DFT results

- HfSi₂W [Imm2]: SevenNet-l3i5 (machine-learned potential) average volume per atom 16.4 Å3/atom
- BiO₃Sc [Cc]: DFT (PBEsol) average volume per atom 13.5 Å3/atom [experimental value: BiO3Sc (C2): volume = 13.73 Å³/atom (diffraction)]
- Ga₂GeSe [I4̄2d], pressure: 2 GPa: PBEsol+D3(BJ) average volume per atom 22.3 Å3/atom
- CoNi₂ [I4/mmm], (001) in-plane biaxial strain of -0.5%: DFT (r2SCAN) average volume per atom 10.5 Å3/atom